Simulation summary

DFT-PBEsol run on trigonal Ti₂CH [P3m1, no. 156] finished: logarithmically averaged phonon energy ħω_log = 37.3 meV, London penetration depth λ_L in the clean limit = 60 nm, superconducting coherence length in the clean limit = 1308 nm, product λ⟨ω²⟩ of EPC constant and mean square phonon frequency = 1179 meV²
r²SCAN+rVV10 run on tetragonal Cs₂Cd₂IBr₅ [I422, no. 97] finished: net magnetization = 0.00 μ_B/atom
DFT (r2SCAN) run on orthorhombic UFeB₂ [Pnma, no. 62] finished: net magnetization = 0.36 μ_B/atom
linear response in PBEsol run on orthorhombic Ac₂PdPt [Amm2, no. 38] finished: EPC constant λ = 0.33
DFT (r2SCAN) run on monoclinic Ti₂Mo₃S₁₀ [Cm, no. 8], wavelength: 633, thickness: 10 finished: lowest principal plasma energy = 0.66 eV, middle principal plasma frequency normalised by the highest = 0.74, reflectivity R(λ = 633 nm) = 31 %, plasmonic FOM (−Re ε/Im ε) at 633 nm = 0.00, L* value = 66, a* = -5
DFT (r2SCAN) run on InS [C2/m] finished: electron effective mass = 0.38 m_e; vs experiment: InS (orthorhombic, Pnnm): electron mass = 0.4 m_e
HSE06 (with r²SCAN's spin-orbit coupling added) run on trigonal LuWSe₂Br₃ [P3, no. 143], gap: HSE06, wavelength: 589, thickness: 500 finished: calculated E_g^SOC = 1.58 eV, calculated direct–fundamental bandgap difference ΔE_g with spin-orbit coupling (SOC) = 0.00 eV
hybrid DFT (HSE06) run on rhombohedral Zn₂GaSbO₆ [R3, no. 146] finished: atomic volume = 10.4 Å³/atom
r²SCAN+rVV10 run on Cs3GeI3Br2 [Pmm2] finished: net magnetization = 0.00 μ_B/atom
r²SCAN+rVV10 run on RbIr2Sb2 [I4/mmm] finished: atomic volume = 25.9 Å³/atom
rev-vdW-DF2 run on tetragonal LiBiTe₂ [I4₁/amd, no. 141] finished: ρ = 6.57 g cm⁻³, decomposition energy (negative if stable) = 42 meV atom⁻¹
r²SCAN+rVV10 run on orthorhombic InSBr [Pmmn, no. 59] finished: calculated energy band gap = 2.19 eV
DD-r²SCANH with spin-orbit coupling run on monoclinic MgCd(SCN)₄ [Pc, no. 7] finished: calculated energy band gap = 6.98 eV
hybrid DFT (HSE06) run on BiSbTeSe2 [P21/m] finished: calculated energy band gap = 0.91 eV; vs experiment: BiSbTeSe2 (alloy, R-3m): band gap = 0.16 eV (300 K, onset of infrared transmittance)
r²SCAN+rVV10 run on HgInGaSe2 [Pmn21] finished: atomic volume = 28.2 Å³/atom
r²SCAN+rVV10 run on SrHfS3 [Cmcm] finished: atomic volume = 22.4 Å³/atom